Simulation summary

rev-vdW-DF2 predicts that the trigonal Ga2Sb2Te5 (0001) surface (P-3m1) has an electron work function of 4.5 eV. HSE06 without dispersion (on r²SCAN+rVV10's structures) predicts that monoclinic HgPb2O2I2 (C2/m) (scheme: MBD-FI, parts: layers) has a HSE06 interlayer binding energy without van der Waals correction of 3.3 meV/Å². r²SCAN gives cubic AgCu4Er (F-43m) a formation energy from the elements of -0.2 eV per atom. r²SCAN predicts that Cu2CdSiS4 (I-42m) has a V/N of 19 Å³ per atom. When Cu2CdSiS4 (Pmn21) is measured, the volume is 19.24 Å³/atom (diffraction).